[PET-OMAD-S (machine-learned potential)] ZrPd2Cd in Fm-3m: compression modulus = 145 GPa
[PBEsol] NiCo2Pt in P4/mmm: compression modulus = 242 GPa
[PBEsol] RbKNaRhH6 in P3m1: compression modulus = 14 GPa
[PBEsol] Zr4IrCu in Cmmm: compression modulus = 143 GPa
[PET-MAD-S 1.6+D3(BJ) (machine-learned potential)] InGa3Se4Te2 in Cm: compression modulus = 30 GPa
[rVV10] TiZrTaS6 in P3m1: compression modulus = 43 GPa
[PBEsol] Ga3Al3As2Sb4 in P3m1: compression modulus = 56 GPa
[PBEsol] RbMg4P2Bi in R-3m: compression modulus = 36 GPa
[r²SCAN] MgS in F-43m: compression modulus = 61 GPa; vs experiment: MgS (Fm-3m): bulk modulus 78.9 GPa (powder, high-pressure equation of state)
[HSE06] MgTaPt2 in P4/mmm: compression modulus = 176 GPa
[PBEsol] Ca2CuAl3 in R-3m: compression modulus = 64 GPa
[PET-MAD-S 1.6 (machine-learned potential)] Sc2HfCu2 in P-3m1: compression modulus = 84 GPa